DFT results

Calculations on HfSiO$_4$ (P-3m1) (on the lattice of GeSiO4) with GGA-PBE yield a hole eff. mass (directional harmonic avg.) of 1.358 mₑ.

With GGA-PBE, we obtain for VAl3O6 (R3) (-1% biaxial strain in the (0001) plane) a largest atomic spin magnetic moment of 1.485 μ_B, a ΔE vs. the undeformed cell of 2.825 meV per atom and a mean biaxial stress (tension positive) of -4.916 GPa.

Calculations on monoclinic Sr$_2$ZnWO$_6$ (+2% biaxial strain in the (001) plane) with MACE-MPA-0 (machine-learned potential) yield an average volume per atom of 13.3 Å³ per atom. Experimentally, unstrained Sr2ZnWO6 (P21/c) has a volume of 12.52 Å³/atom (diffraction).

With MACE-MPA-0 (machine-learned potential), we obtain for In3GaAl2N6 (Cm) (+2.4% biaxial strain in the (001) plane, other dimensions held) a ΔE vs. the undeformed cell of 13.80 meV per atom and a mean biaxial stress (tension positive) of 6.640 GPa.

Calculations on InYAl$_2$N$_4$ (P-42m) with GGA-PBEsol yield a hole eff. mass (directional harmonic avg.) of 1.348 mₑ.

With LDA (VWN), we obtain for Pt$_2$NiCu (P-6m2) an electronic density of states near the Fermi level (within about 0.2 eV) of 1.398 states/eV per atom, a Fermi velocity averaged over the Fermi surface of 2.654 10⁵ m/s, a spin polarization near the Fermi level of -64.84 % and a largest atomic spin magnetic moment of 0.794 μ_B.

Calculations on a sheet of HfTaSe4 with WC yield a work function of 5.05 eV.

Calculations on PbFCl-type SrFCl with DFT-LDA yield an average volume per atom of 18.5 Å³ per atom. Measurements on it find a volume of 19.74 Å³/atom (diffraction).

With r²SCAN, we obtain for a nanosheet of TiSn$_2$S$_3$Se$_3$ (+1% uniaxial strain along a shortest lattice vector) a ΔE vs. the undeformed cell of 0.656 meV per atom and a σ$_{2D}$ (uniaxial, tensile positive) of 0.589 N/m.

Calculations on W$_2$Mo$_2$S$_5$Se$_3$ (P3m1) (+1.2% biaxial strain in the (0001) plane) with rVV10 (remark: without LO-TO splitting) yield a highest-frequency Γ mode without LO–TO splitting of 413 cm-1.

With GFN1-xTB (tight binding), we obtain for ordered Hf$_{0.25}$Ti$_{0.75}$O$_2$ (P2) (+0.75% biaxial strain in the (001) plane) a ΔE vs. the undeformed cell of 0.666 meV per atom and a mean biaxial stress (tension positive) of 1.443 GPa.

With revTPSS, we obtain for MgSnSeTe (P4/mmm) a calculated band gap of 0.00 eV.

Calculations on LiCu$_2$ (P-3m1) with GGA-PBEsol yield an average volume per atom of 11.8 Å³ per atom.

Calculations on ordered HgS$_{0.5}$Se$_{0.5}$ (P3m1) (-3.6% biaxial strain in the (0001) plane) with GGA-PBEsol yield an average volume per atom of 26.2 Å³ per atom.

Calculations on ScAl$_5$N$_6$ (P3m1) with GGA-PBEsol yield an electron band mass of 0.97 mₑ.

Calculations on Ru$_2$CuNi (Pmmm) with PET-OMat-S (machine-learned potential) yield a compression modulus of 226 GPa.